Q: What does PBEsol+D3(BJ) give for the (110) surface of Cu2InAl3 (Fmm2) (4.3 Å film) (remark: doubtful: it includes the strain energy of another functional's geometry)?
A: The surface energy is 1.60 J/m².

Task: estimate the HSE06 result for the (110) B1 sodium bromide surface (d_slab = 8.5 Å).
Answer: ionisation energy 6.95 eV

Task: estimate the PBE+D3(BJ) result for TiPS3 (R-3) (remark: doubtful).
Answer: electron spin polarization in an energy window around EF 30.16 % and highest spin magnetic moment among all atomic sites 0.300 Bohr magnetons

Task: estimate the r2SCAN result for reidite (zirconium(IV) silicate) (I41/a).
Answer: calculated widest band gap in the vicinity of the Fermi level 4.694 eV and calculated HOMO-LUMO gap 4.694 eV
In experiments on ZrSiO4 (phase not stated), the band gap is 6.5 eV (approximate).

Q: What does LDA give for a nanosheet of Ge2SSe (Pmc21) (3-layer) (remark: doubtful)?
A: The CBM depth below vacuum is 3.77 eV.

Q: What does r2SCAN+D3(BJ) give for W substituting for Ta in Al2TaNbO8 (Pnc2) (1 in 4)?
A: The total spin moment ms of the cell is 1 Bohr magnetons.

Task: estimate the PW91 result for a sheet of NbSSe (P63mc) (2 layers).
Answer: mean density of states in a window of roughly ±0.2 eV centred on EF 0.907 states/eV per atom

Q: What does PBE+D3(BJ) give for a nanosheet of monoclinic indium(II) selenide (4-layer)?
A: The ionisation energy is 5.42 eV.

Q: What does PBE give for a neutral Ga vacancy (site 2 of 2) in defect chalcopyrite CdGa2S4 (I-4) (35-atom cell, from the pure elements)?
A: The defect formation enthalpy ΔHf is 5.49 eV.

Task: estimate the PBEsol result for InGa3S4 (indium gallium sulfide) (Pm).
Answer: bulk elastic modulus 33 GPa

Task: estimate the AM05 result for the (0001) corundum-type dititanium trioxide surface (R-3c) (d_slab = 7.0 Å).
Answer: mean density of states in a window of roughly ±0.2 eV centred on EF 1.203 states/eV per atom

Task: estimate the HSE06@PBE result for Al3GaO6 (aluminum gallium oxide) (Cm).
Answer: calculated bandgap energy 5.70 eV
In experiments on Al3GaO6 (alloy, R-3c), the band gap is 7.88 eV (film, XPS energy-loss onset).

Q: What does r2SCAN give for a neutral P vacancy in In2AlPAs2 (Cm) (30-atom cell, from the pure elements) (remark: doubtful)?
A: The defect formation enthalpy ΔHf is 3.37 eV.

Task: estimate the LAK result for neutral O in an interstitial position in Ge3Si2C (P3m1) (simulation box of 24 atoms).
Answer: mean density of states in a window of roughly ±0.4 eV centred on EF 0.072 states/eV per atom

Task: estimate the LDA result for the (110) chalcopyrite MgSnAs2 surface (d_slab = 6.5 Å) (remark: doubtful: it includes the strain energy of another functional's geometry).
Answer: surface energy 0.74 J/m²

Task: estimate the LDA result for a nanosheet of MgCdCl4 (magnesium cadmium chloride).
Answer: calculated bandgap energy 4.23 eV

Task: estimate the PET-OMat-S (machine-learned potential) result for the (110) surface of Fe3Co2Ni (P4/mmm) (4.1 Å film).
Answer: surface energy 2.05 J/m²

Q: What does PBE+D3(BJ) give for As4S2Se2Br3Cl (Pm)?
A: The mean nearest-neighbour (NN) distance of bromine for a coordination number of 2 is 2.795 angstrom and the mean nearest-neighbour (NN) distance of chlorine for a coordination number of 2 is 2.668 angstrom.

Task: estimate the r2SCAN result for Sn substituting for Sb (site 2 of 7) in In7GaAsSb7 (P1) (1 in 14).
Answer: calculated HOMO-LUMO gap 0.000 eV

Q: What does PET-OMat-S (machine-learned potential) give for NiCu2 intermetallic (Immm)?
A: The volume per atom is 11.4 Å³/atom.

Task: estimate the PBEsol result for an Au dopant on a Pb site (site 1 of 3) in PbSnSe2 (lead tin selenide) (P1) (sublattice concentration 1/6).
Answer: lattice parameter a 4.222 angstrom, lattice constant b 7.320 angstrom, unit-cell edge length c 11.25 angstrom, average of the 6 shortest interatomic distances from the doping site 2.917 angstrom and per-atom volume change ΔV/V0 -1.482 %

Q: What does PBE+D3(BJ) give for the (001) facet of KF (potassium fluoride) (Fm-3m) (d_slab = 13.6 Å) (remark: doubtful: it includes the strain energy of another functional's geometry)?
A: The surface energy is 0.33 J/m².

Task: estimate the PBEsol+D3 result for L12 AuCu3.
Answer: mean density of states in a window of roughly ±0.2 eV centred on EF 0.291 states/eV per atom and Fermi-surface average of vF 8.527 10⁵ m/s

Q: What does rigid-ion Morse (force field) give for GeSiO4 (Pmn21)?
A: The volume per atom is 8.9 Å³/atom.

Q: What does r2SCAN give for the (110) surface of InAlGaAs3 (C2221) (5.5 Å film)?
A: The calculated bandgap energy is 0.20 eV.

Q: What does AM05 give for a Se dopant on an As site in WMoP3As (Cm) (doped with 16.7% selenium)?
A: The mean density of states in a window of roughly ±0.4 eV centred on EF is 0.379 states/eV per atom.

Q: What does PBE+D4 give for zinc-blende cadmium monosulfide?
A: The Poisson's ratio from the Hill-averaged bulk and shear moduli is 0.373, the longitudinal wave speed cL in a polycrystal is 4.104 km/s, the polycrystalline shear wave velocity is 1.849 km/s and the elastic Debye temperature θD is 210.7 K.
As measured, CdS (P63mc) has a Debye temperature of 216 K (calorimetric, low-temperature limit, T = 0; Mn impurity present). As measured, CdS (hexagonal, P63mc) has a Poisson's ratio of 0.38 (293 K, polycrystal average from single-crystal data). As measured, CdS (hexagonal, point group 6mm, P63mc) has a transverse speed of sound of 1800 m/s (single crystal, shear mode). As measured, CdS (wurtzite, P63mc) has a longitudinal speed of sound of 4.24 km/s.

Task: estimate the WC result for the (001) facet of Ni3In2Sb2 (nickel indium antimonide) (C2/m) (d_slab = 15.4 Å).
Answer: E_vac − EF 4.34 eV

Q: What does SevenNet-0 (machine-learned potential) give for the (11-20) SiGe surface (R-3m) (film thickness: 6.0 Å, termination: H)?
A: The surface energy referenced to the bulk and molecular H2 is 0.112 J/m².

Task: estimate the PET-OMat-S (machine-learned potential) result for a neutral In-on-Al antisite in In3AlO6 (R3) (40-atom cell, from the pure elements).
Answer: defect formation enthalpy ΔHf 3.75 eV

Task: estimate the PBE result for Sc5AlN6 (scandium aluminum nitride) (P31m).
Answer: bulk elastic modulus 160 GPa

Q: What does HSE06 give for a sheet of Bi4Te3S3?
A: The ionisation energy is 5.96 eV.